LaScO3 (No. 156)
functional: LDA
volume: 13.3 A^3/atom
experimental value: LaScO3 (Pnma): volume 13.31 Å³/atom (diffraction)

TiVSi4 (F222), -1.2% biaxial strain in the (100) plane
functional: PBE
volume: 13.2 A^3/atom

Sc2In2AlN5 (No. 160)
functional: PBEsol
volume: 11.2 A^3/atom

SnGeO4 (P21/c)
functional: LDA
theoretical energy gap: 0.61 eV

LaFeNi4 (No. 187), biaxial ε∥ = -1.2%, (11-20) plane
functional: CHGNet 0.3.0 (machine-learned potential)
E_strained − E_unstrained: 2.202 meV per atom
average of the two in-plane principal stresses (tension taken as positive): -1.984 GPa

NbW (Pm-3m)
functional: rSCAN
near-Fermi-level density of states (DOS, window half-width ≈ 0.2 eV): 0.586 states/eV per atom
mean Fermi speed: 8.156 10⁵ m/s

Ge2N2O (No. 36), biaxial ε∥ = +1.6%, (001) plane
functional: PBEsol
theoretical direct gap Eg,dir: 2.670 eV

Janus SnSSe (P3m1), at 1 GPa
functional: PBE+D3(BJ)
volume change: -3.061 %

TiSiC2 (No. 160), -1% uniaxial strain parallel to [0001]
functional: PBE
volume: 11.8 A^3/atom

SnTiI8 (No. 3)
functional: PBE+D3(BJ)
average Sn-site bond length (6 nearest neighbors): 2.906 Å

Mg2HgSeTe2 (I-4m2), on the lattice of Cd2HgSeTe2
functional: PET-OMAD-S (machine-learned potential)
bulk modulus B0: 34 GPa

In3GaTe4 (No. 8)
functional: PET-OMAD-S+D3(BJ) (machine-learned potential)
lowest q = 0 optical phonon frequency ν_opt (minus sign if imaginary): 29.13 cm⁻¹

InGa3S4 (P3m1), +3% uniaxial strain along [1-100], other dimensions held
functional: GLLB-SC
theoretical energy gap: 1.83 eV

InAlP2 (No. 156)
functional: PBE+D3
volume: 23.1 A^3/atom

WSeTe (No. 164), ε_biax = +2% in the (0001) plane, all other strains zero
functional: SevenNet-0+D3(BJ) (machine-learned potential)
remark: without LO-TO splitting
maximum zone-center phonon frequency (no LO-TO splitting): 235 cm⁻¹

CuNi7C2 (No. 123)
functional: PET-OMat-S (machine-learned potential)
ΔHf: 0.22 eV per atom

β-tridymite SiO2, biaxial ε∥ = -1.6%, (10-10) plane
functional: PBE
CBM effective mass: 0.58 m0
experimental value: SiO2 (amorphous): electron mass 0.5 m_e (film, tunnelling effective mass, thermally grown thin oxide, Fowler-Nordheim tunnelling)

CoC2N2S2, freestanding sheet, +3% in-plane uniaxial strain perpendicular to the shortest lattice vector
functional: MACE-MPA-0 (machine-learned potential)
remark: without LO-TO splitting
maximum zone-center phonon frequency (no LO-TO splitting): 2068 cm⁻¹

TaNbO5 (No. 6), pressure: 4.5 GPa
functional: r²SCAN
longest Ta bond length in the first coordination shell: 2.163 Å
volume change: -1.980 %

Mg5Zn3S7Se (P3m1)
functional: PBE
ΔHf: -1.15 eV per atom

Ba2GaTaO6 (P4/mmm), +2.4% biaxial strain in the (100) plane, other dimensions held
functional: r²SCAN
E_strained − E_unstrained: 16.31 meV per atom
average of the two in-plane principal stresses (tension taken as positive): 7.661 GPa

MgSnS2 (No. 99), pressure: 1 GPa
functional: LDA
theoretical energy gap: 0.00 eV

FeVO4 (Cmcm)
functional: PBEsol
net magnetic moment μ: 0.80 μB per atom

AgInCl4 (No. 12), biaxial ε∥ = +0.75%, (100) plane
functional: LDA (VWN)
theoretical direct gap Eg,dir: 1.617 eV

GeO, sheet
functional: PBEsol
CBM effective mass: 0.40 m0

Zn2SeTe (No. 156), ε_biax = -1.5% in the (11-20) plane, all other strains zero
functional: PBE+D3
E_strained − E_unstrained: 4.339 meV per atom
average of the two in-plane principal stresses (tension taken as positive): -1.905 GPa

zinc-blende ZnS
functional: PBE
relative energy E_rel vs. the R3m (form 1) polymorph: -1.06 meV per atom

TiCu (No. 187), biaxial ε∥ = -0.8%, (0001) plane
functional: LDA
theoretical energy gap: 0.00 eV

Hf2TiWO8 (No. 47), +1.6% uniaxial strain parallel to [100]
functional: MACE-MPA-0 (machine-learned potential)
volume: 12.3 A^3/atom

Mg2Zn2TeSe3 (Fmm2), +0.75% biaxial strain in the (001) plane
functional: HSE06@PBE
theoretical direct gap Eg,dir: 2.365 eV

PdAuSn8 (No. 21)
functional: PBE
near-Fermi-level density of states (DOS, window half-width ≈ 0.2 eV): 0.384 states/eV per atom

HfTiO4 (No. 115), pressure: 10 GPa
functional: PBE
volume: 10.1 A^3/atom